[HSE06] hexagonal Ti5In (P-62m, no. 189), (0001) biaxial strain, ε = -0.5%: theoretical bandgap = 0.00 eV
[HSE06] monoclinic ScSn3C3N (Pm, no. 6), with the lattice vectors of GaSn3C3N (remark: without LO-TO splitting): highest phonon wavenumber at q = 0 (without LO–TO splitting) = 724 cm⁻¹
[PBEsol] orthorhombic HfTaTi2N4 (Cmmm, no. 65): lowest zone-center optical phonon frequency (negative if imaginary) = 104.9 cm⁻¹
[DD-r2SCANH] trigonal InSiS3 (P-31m, no. 162), (0001) biaxial strain, ε = +0.5%: theoretical bandgap = 2.66 eV
[HISS] MgPd2Zn3 (P6/mmm) (remark: without LO-TO splitting): highest phonon wavenumber at q = 0 (without LO–TO splitting) = 281 cm⁻¹
[PET-OMat-S (machine-learned potential)] rhombohedral BeZn4SSe4 (R3m, no. 160): V/N = 21.7 A^3/atom
[MEAM (force field)] B2 CoAl (Pm-3m), +1.2% shear strain between [110] and [001] (remark: without LO-TO splitting): highest phonon wavenumber at q = 0 (without LO–TO splitting) = 312 cm⁻¹
[r2SCAN+SOC] rhombohedral Ga5N2P2As (R3m, no. 160), with the lattice vectors of Al5N2P2As: density of states N(E) averaged over approximately E_F ± 0.2 eV = 0.049 states/eV per atom
[r2SCAN] orthorhombic PdSn2 (Pnnm, no. 58): V/N = 22.6 A^3/atom [observed: PdSn2 (I41/acd): volume = 21.37 Å³/atom (diffraction)]
[HSE06] Sr2TaNbF14 (Pm), -0.75% biaxial strain in the (001) plane: theoretical minimum direct band gap = 7.000 eV
[LDA] Mg2Pd3Sn (P-3m1): density of states N(E) averaged over approximately E_F ± 0.2 eV = 0.353 states/eV per atom
[PBEsol] tetragonal ZrCoNiSi2 (I-4m2, no. 119), under uniaxial strain of +2% in the [001] direction: V/N = 13.3 A^3/atom
[HSE06] rhombohedral Sr2ScSbO6 (R-3, no. 148): elastic modulus C44 = -155.8 GPa
[r2SCAN] fluorite-type SrCl2 (Fm-3m, no. 225), (111) biaxial strain, ε = +2.4%: lowest zone-center optical phonon frequency (negative if imaginary) = 124.8 cm⁻¹, average κ_L at room temperature = 2.063 W/m-K, κ_lat ⊥ c at room temperature = 1.938 W/m-K, lattice thermal conductivity parallel to c (300 K) = 2.312 W/m-K, average κ_L at room temperature (isotopically pure) = 2.072 W/m-K [observed: unstrained SrCl2 (Fm-3m): thermal conductivity = 2.11 W/(m K) (ceramic, 300 K, hot-pressed, impure, corrected for 3 vol% TiO2 opacifier), thermal conductivity = 2.2074 W/(m K) (ceramic, 299.01 K, 99% dense, hot pressed with 3 vol% TiO2, corrected for radiation and TiO2, radial heat flow)]
[r2SCAN] hexagonal ZnS (P6_3mc, no. 186), at 10 GPa: low-frequency dielectric constant = 7.6 [observed: ZnS (β, F-43m) at ambient pressure: static permittivity = 8.3]
[HSE06] monoclinic LaGdY2Bi2 (C2/m, no. 12): density of states N(E) averaged over approximately E_F ± 0.4 eV = 0.608 states/eV per atom, degree of spin polarisation around E_F = 2.72 %, largest atomic spin magnetic moment = 7.727 μB, formation energy referenced to the I4/mmm phases of LaYBi and GdYBi = 17.84 meV/atom